Computed values

1. CrTaNbC3 in Amm2, spins alternating (100) planes: GGA-PBE magnetic moment 0.00 μB/atom
2. Mg2MnCo in #185: GGA-PBE magnetic moment 1.04 μB/atom
3. MnFeCo6 in #123: optB86b-vdW magnetic moment 1.24 μB/atom
4. Cd4MnS5 in #160: WC magnetic moment 0.50 μB/atom
5. Mn2Fe2Nb2O9 in #165: PBE+U magnetic moment 1.20 μB/atom
6. Cs2NaCoF6 in #166, +0.5% isotropic strain within the (0001) plane: PBE0 magnetic moment 0.20 μB/atom
7. Fe3CoTe4 in #115, -3% isotropic strain within the (001) plane: revTPSS magnetic moment 0.89 μB/atom
8. Mn6PbGeC2 in #123: GGA-PBE magnetic moment 0.79 μB/atom
9. CaTiAsBr in #25: GGA-PBE magnetic moment 0.47 μB/atom
10. CaFe4O7 in #15: PBE+U magnetic moment 0.00 μB/atom
11. Li4Co3Si in #155: GGA-PBE magnetic moment 0.35 μB/atom
12. CrI2 in #4, [100] axis strained uniaxially by -3%: HSE magnetic moment 0.00 μB/atom
13. La2CoSnO6 in #123, pressurized to 3 GPa: GGA-PBEsol (remark: doubtful) magnetic moment 0.05 μB/atom
14. Co4GeTi in #187: LDA magnetic moment 0.00 μB/atom
15. Mo4GaTe8 in #216, +2% biaxial strain parallel to (001), zero out-of-plane strain: GGA-PBE magnetic moment 0.07 μB/atom
16. PdCo in #166: GGA-PBE (remark: not the ground state) magnetic moment 0.00 μB/atom [observed: PdCo (alloy, Fm-3m): saturation moment per atom = 1.165 μB (magnetic induction)]
17. VFeIrGe in #216, lattice fixed to that of VFeCoGe: LDA magnetic moment 0.44 μB/atom
18. Cs4HgNi3F12 in #166: GGA-PBEsol magnetic moment 0.30 μB/atom
19. AgCoO2 in #123, pressurized to 16 GPa: GGA-PBEsol (remark: not the ground state) magnetic moment 0.77 μB/atom
20. Co2PtNi in Pmmm: GGA-PBE magnetic moment 1.16 μB/atom
21. ZrVN2 in P4/mmm, on the lattice of ZrNbN2: GGA-PBEsol (remark: doubtful) magnetic moment 0.37 μB/atom
22. Lu3V3Sb4 in #220: GGA-PBE magnetic moment 1.08 μB/atom
23. CoCu3 in Pmmm, +3% biaxial strain in the (001) plane: RPBE magnetic moment 0.38 μB/atom
24. ferberite (FeWO4), under +1.5% shear between [100] and [010]: GGA-PBE magnetic moment 0.67 μB/atom
25. CoNiGe in P3m1: LDA magnetic moment 0.00 μB/atom
26. AgTi2MnF10 in Fddd: PBE+U magnetic moment 0.29 μB/atom
27. RbFePO4 in #4: PBE+U magnetic moment 0.00 μB/atom
28. Li4MoO4 in #87: GGA-PBEsol magnetic moment 0.07 μB/atom
29. LiCrTe2 in P-3m1: GGA-PBEsol magnetic moment 0.75 μB/atom
30. MnNbAs2 in P-3m1, -2% biaxial strain in the (0001) plane: LDA magnetic moment 0.47 μB/atom
31. CaRu2ZrO6 in #155, pressurized to 5 GPa: LDA magnetic moment 0.00 μB/atom
32. Mn2AlB2 MAB phase in Cmmm: WC magnetic moment 0.13 μB/atom